Simulation summary

Q: What does LDA give for CdBa(110) surface (space group Pm3̄m) (5.9 Å thick film) (remark: doubtful: it includes the strain energy of another functional's geometry)?
A: The surface energy is 0.5 J/m2.

Q: What does HSE06 give for CoRh (space group P3̄m1)?
A: The magnetization M is 1.3 μB per atom.

Q: What does HSE06 give for IrNaRb₂Br₆(101̄0) surface (space group P3̄m1) (19.1 Å thick film)?
A: The E_vac − E_VBM is 5.8 eV.

Q: What does optB88-vdW give for the (100) surface of BaInP (space group Pnma) (3.8 Å film)?
A: The computed minimum vertical band gap is 0.693 eV.

Task: estimate the PBEsol result for In₂CuAsTe₂(100) surface (space group I4̄m2) (4.4 Å thick film).
Answer: E_vac − E_VBM 4.4 eV

Task: estimate the LDA result for the (010) surface of HgZn2Se3 (space group Cc) (6.2 Å film).
Answer: E_vac − E_VBM 5.7 eV

Task: estimate the HSE06 result for delafossite silver aluminate (space group R3̄m).
Answer: unit-cell parameter a 2.888 Å, c-axis lattice parameter 18.33 Å, mass per unit volume 6.279 g/cm^3, mean nearest-neighbor separation 1.966 Å and average nearest-neighbor distance around Ag (CN = 2) 2.102 Å
In experiments on AgAlO2 (R-3m), a = 2.887, c = 18.316 Å (3-layer polytype, powder XRD).

Q: What does r²SCAN-L give for Al2SiSe (space group I-42d)?
A: The harmonic mean of the directional hole effective masses is 0.604 m₀.

Q: What does HSE12s give for SnCaF₆(001) surface (space group Fm3̄m) (8.4 Å thick film)?
A: The E_vac − E_VBM is 11.8 eV.

Task: estimate the optB88-vdW result for the (010) facet of NaNiO₂ (sodium nickel oxide) (space group Pmmn) (6.8 Å thick film) (remark: doubtful).
Answer: work function φ 4.1 eV

Task: estimate the PBEsol result for a neutral S vacancy (Vac_S) (4-fold site) in PdV₄S₈ (space group I4̄m2) (26 atoms/cell).
Answer: electronic density of states near the Fermi level (within about 0.4 eV) 0.701 states/eV per atom, degree of spin polarisation around EF 0.58 %, net magnetic moment of the simulation cell (spin only) 3.066 μB and highest spin magnetic moment among all atomic sites 0.755 μB

Task: estimate the BEEF-vdW result for Mo (molybdenum) (space group Im3̄m).
Answer: electronic density of states near the Fermi level (within about 0.4 eV) 0.713 states/eV per atom

Task: estimate the r²SCAN+D4 result for Tl substituting for Cd (site 4 of 4) in Cd4Zn4SSe7 (space group Pm) (1 in 8).
Answer: substitution energy 1.6 eV

Task: estimate the PBEsol result for Ti₅Ge(100) surface (space group Cmmm) (7.8 Å thick film).
Answer: surface energy 1.9 J/m2

Q: What does LDA give for the neutral F self-interstitial (Fᵢ) in AlHgCsF₆ (space group P312) (27 atoms/cell)?
A: The net magnetic moment of the simulation cell (spin only) is 0.965 μB and the highest spin magnetic moment among all atomic sites is 0.286 μB.

Task: estimate the PBEsol result for a Te-for-Cu substitution (Te_Cu) in alpha-copper gallium oxide (x_Te = 14.3%) (remark: doubtful).
Answer: net magnetic moment of the simulation cell (spin only) 0.256 μB and highest spin magnetic moment among all atomic sites 0.044 μB

Task: estimate the r2SCAN result for PbSnFe (space group Ima2) (remark: doubtful).
Answer: alloy formation enthalpy from the I4/mcm parent compounds FeSn₂ and FePb₂ 27.43 meV per atom

Q: What does r2SCAN give for a Br-for-Se substitution (Br_Se) in LaRbSe₂ (space group R3̄m) (x_Br = 12.5%)?
A: The unit-cell parameter a is 4.448 Å, the c-axis lattice parameter is 23.90 Å, the average distance from the dopant site to its 3 nearest neighbors is 3.209 Å and the relative change in mean atomic volume is -0.544 %.

Q: What does HSE06 give for Mn₄TiZr(101̄0) surface (space group P3̄m1) (12.4 Å thick film)?
A: The work function φ is 3.6 eV.

Q: What does r2SCAN give for V₂TiC(010) surface (space group Cmcm) (13.0 Å thick film)?
A: The mean nearest-neighbor separation is 2.221 Å, the slab thickness between the outermost nuclei is 11.99 Å and the shortest nearest-neighbor distance is 2.160 Å.

Q: What does HSE06 give for the (100) facet of AgTaO₃ (silver tantalate) (space group P4/mbm) (5.5 Å thick film)?
A: The mean nearest-neighbor separation is 1.973 Å, the slab thickness between the outermost nuclei is 4.780 Å and the shortest nearest-neighbor distance is 1.821 Å.

Task: estimate the r²SCAN+SOC result for Pt₂Te(101̄1) surface (space group P6₃/mmc) (12.6 Å thick film).
Answer: work function φ 5.0 eV

Task: estimate the optPBE-vdW result for a Cu-for-Pd substitution (Cu_Pd) (12-fold site) in InPd₅Ge (space group P4/mmm) (1 out of 20) (remark: doubtful: it includes the strain energy of another functional's geometry).
Answer: substitution energy 0.3 eV

Q: What does PBEsol give for a neutral Ni vacancy (V_Ni) in Ni₄RhTa (space group F4̄3m) (24 atoms per supercell, pure elements as reference)?
A: The formation energy E_f is 1.7 eV.

Task: estimate the PBEsol result for Cu₈Ni(001) surface (space group I4/mmm) (5.3 Å thick film).
Answer: surface energy 2.0 J/m2

Q: What does MS1 give for a neutral S vacancy (V_S) (next to 2 Mo and 1 Re) in ReMo₃S₆Se₂ (space group Pmm2) (24 atoms/cell)?
A: The electronic density of states near the Fermi level (within about 0.4 eV) is 0.174 states/eV per atom.

Q: What does PBEsol give for Cd4HgSeTe4 (space group Cm) (remark: doubtful: it relaxed to a cell whose proportions differ from the given one's by over 8%)?
A: The c44 is 12.07 GPa, the Poisson's ratio (Voigt–Reuss–Hill average) is 0.355, the isotropic aggregate VP is 3.126 km/s, the isotropic aggregate VS is 1.480 km/s and the ΘD (elastic) is 154.6 K.

Q: What does HSE06+D3(BJ) give for Ga₂S₂Se (space group C2/m) (remark: doubtful)?
A: The computed band gap is 0.2 eV.

Task: estimate the MACE-MPA-0 (machine-learned potential) result for a neutral Hf vacancy (next to 4 C and 2 N) in Hf8C5N3 (space group R-3m) (32-atom cell, from the pure elements).
Answer: formation energy E_f 6.1 eV

Task: estimate the r2SCAN result for WTaCN(112̄0) surface (space group P6̄m2) (4.4 Å thick film).
Answer: electronic density of states near the Fermi level (within about 0.2 eV) 0.702 states/eV per atom

Q: What does r2SCAN give for Cu₂ScMg(101̄0) surface (space group P6₃/mmc) (7.6 Å thick film)?
A: The mean nearest-neighbor separation is 2.510 Å, the slab thickness between the outermost nuclei is 5.820 Å and the shortest nearest-neighbor distance is 2.333 Å.

Q: What does AM05 give for Mg substituting for Al in B2 RuAl (space group Pm-3m) (1 in 16)?
A: The electronic density of states near the Fermi level (within about 0.4 eV) is 0.813 states/eV per atom.